tetragonal Mn<sub>4</sub>CBr<sub>4</sub> [I-4, tetragonal]
functional: r2SCAN+rVV10
theoretical least direct gap: 1.92 eV

TiGeSe3 [Pnma]
functional: HSE
theoretical least direct gap: 0.63 eV

La3CeO4Cl4 [P4mm]
functional: r2SCAN+D3
theoretical least direct gap: 0.92 eV

orthorhombic lanthanum sesquiselenide [Pnma, orthorhombic]
functional: HSE
theoretical least direct gap: 1.15 eV
density: 6.06 g/cm³
energy above competing phases: -95 meV/atom
lab value: La2Se3 (I-43d): band gap 2.3 eV; La2Se3 (cubic, I-43d): density 6.15 g/cm³ (theoretical density)

Na3LiBe4F12 [Ia-3]
functional: HSE
theoretical least direct gap: 10.37 eV

(C3H3N3)2(I2) [P-1]
functional: r2SCAN+D4
theoretical least direct gap: 2.44 eV

RbSnBr3 [Cmcm]
functional: HSE
theoretical least direct gap: 2.80 eV

rhombohedral TlLuO<sub>2</sub> [R-3m, rhombohedral]
functional: HSE
theoretical least direct gap: 2.18 eV

CsAuTe [Pmma]
functional: HSE
theoretical least direct gap: 1.84 eV
density: 5.96 g/cm³

tetragonal CsSr<sub>2</sub>Br<sub>4</sub>Cl [I4/mcm, tetragonal]
functional: HSE
theoretical least direct gap: 5.96 eV

anatase titania [I4<sub>1</sub>/amd, tetragonal]
functional: GGA-PBE
theoretical least direct gap: 2.43 eV
lab value: smallest direct gap 3.98 eV (anatase, experiment quoted from earlier work)

ZnRe2O8 [P-3m1]
functional: HSE
theoretical least direct gap: 5.65 eV

monoclinic UTiO<sub>4</sub> [C2/c, monoclinic]
functional: r²SCAN
theoretical least direct gap: 0.52 eV

NaMoSi2O6 [C2/c]
functional: HSE
theoretical least direct gap: 4.01 eV
density: 4.00 g/cm³

orthorhombic BFO [Pcca, orthorhombic]
functional: r2SCAN+U
theoretical least direct gap: 2.66 eV

trigonal cadmium metaarsenate [P-31m, trigonal]
functional: HSE
theoretical least direct gap: 4.64 eV

Cs2HgTiF6 [Fm-3m]
functional: r2SCAN+U
theoretical least direct gap: 2.78 eV

tetragonal K<sub>2</sub>ICl<sub>2</sub> [I4/m, tetragonal]
functional: HSE
theoretical least direct gap: 1.40 eV

triclinic thulium(III) hydroxide [P1, triclinic]
functional: optB86b-vdW
remark: 4f levels left out
theoretical least direct gap: 4.93 eV

tetragonal strontium hydride iodide [P4/nmm, tetragonal]
functional: HSE
theoretical least direct gap: 4.45 eV

rhombohedral Li<sub>5</sub>Fe<sub>3</sub>S<sub>7</sub> [R3, rhombohedral]
functional: r2SCAN+rVV10
theoretical least direct gap: 1.06 eV

monoclinic NSe<sub>2</sub>Br<sub>3</sub> [P2<sub>1</sub>/m, monoclinic]
functional: HSE
theoretical least direct gap: 2.13 eV

cubic HfAuIn [F-43m, cubic]
functional: HSE
theoretical least direct gap: 1.18 eV

orthorhombic Rb<sub>2</sub>MoS<sub>3</sub> [Cmcm, orthorhombic]
functional: HSE
theoretical least direct gap: 1.27 eV